| formula | space group | measured | functional | result |
|---|---|---|---|---|
| monoclinic Sr$_3$Be$_2$O$_5$ | #14 | - | r2SCAN meta-GGA | mean Bader charge (Sr) 1.59 e; mean Bader charge (Be) 1.73 e; mean Bader charge (O) -1.64 e |
| KSnAs | P63mc | optical gap 0.65 eV (from a Tauc plot for an indirect gap, at an unstated temperature, by diffuse reflectance) | GW (G0W0@r²SCAN) | calculated least direct gap 1.16 eV; quasiparticle weight at valence top 0.75; quasiparticle weight at conduction bottom 0.78; calculated band gap with spin-orbit coupling 1.09 eV; calculated least direct gap with spin-orbit coupling 1.13 eV |
| Ba5Al2As6 | Pbam | - | r²SCAN+rVV10 | nearest neighbours (Al–As) 2.49 Å; nearest neighbours (As–As) 2.52 Å; nearest neighbours (Ba–As) 3.24 Å |
| cubic YMgNiCu | #216 | - | r2SCAN meta-GGA | interband ε2 (3 eV) 5.2; interband ε2 (5 eV) 7.8 |
| monoclinic Ba$_3$Au$_8$Bi$_3$ | #12 | - | r²SCAN+rVV10 | states at Fermi level with spin-orbit coupling 0.34 per eV per atom |
| RhPd12Pt3 | P4/mmm | - | r2SCAN meta-GGA | mean Bader basin volume (Rh) 14.8 Å³; mean Bader basin volume (Pd) 14.5 Å³; mean Bader basin volume (Pt) 16.9 Å³ |
| monoclinic Rh$_4$Sn$_3$Ge | #6 | - | r2SCAN meta-GGA | colour CIELAB (L*) 78; colour CIELAB (a*) -1; colour CIELAB (b*) 6; colour CIELAB (C*) 7 |
| hexagonal Lu$_2$Ni$_{12}$As$_7$ | #174 | - | r2SCAN meta-GGA | shear modulus 51.3 GPa; Young's modulus 139 GPa; Poisson ratio 0.36; density 9.35 g/cm³; hydrostatic bulk modulus 163 GPa; universal anisotropy index 0.05 |